First-principles data

According to HSE06 hybrid DFT, trigonal ZnCd2Se3 (P3m1, trigonal) has a min. optical phonon freq. at Γ (imag. as negative) of 24.29 cm⁻¹. According to r2SCAN meta-GGA, rhombohedral Pb3HgSe3Te (R3m, rhombohedral) has a CBM effective mass of 0.19 m_0. At the HISS level, rhombohedral CaCd2ZnS4 (R3m, rhombohedral) (remark: doubtful: the cell is unstable against strain in DFT) shows a polycrystalline shear modulus in the Voigt-Reuss-Hill approximation of 8.85 GPa, a modulus of elasticity (Hill average) of 25.30 GPa, an elastic modulus C11 of 83.50 GPa, an elastic modulus C12 of 46.93 GPa, an elastic modulus C13 of 41.19 GPa and an elastic modulus C33 of 106.7 GPa. At the r2SCAN meta-GGA level, ZrNiGe (Pnma) (on the lattice of TiNiGe) shows a mean NN distance of 2.422 Å and a mean Zr-site bond distance (CN = 11) of 2.765 Å. At the PET-OMAD-S (machine-learned potential) level, Sc4Cu3Ag (Im-3m) shows an isotropic aggregate VS of 2.583 km/s and an elastic Debye temperature θD of 332.8 K. According to PET-OMAD-S+D3(BJ) (machine-learned potential), hexagonal BBr3 (P6_3/m, hexagonal) has an atomic volume of 28 Å³/atom. Experiment gives it a volume of 30.65 Å³/atom (diffraction). According to rVV10, monoclinic La4AsPI4 (C2/m, monoclinic) (on the lattice of La4AsPBr4) has a mean density of states in a window of roughly ±0.2 eV centred on EF of 0.368 states/eV per atom. At the HSE06 hybrid DFT level, trigonal CuIn2SnBi (P3m1, trigonal) (on the lattice of AuIn2SnBi) shows a calculated bandgap of 0.0 eV.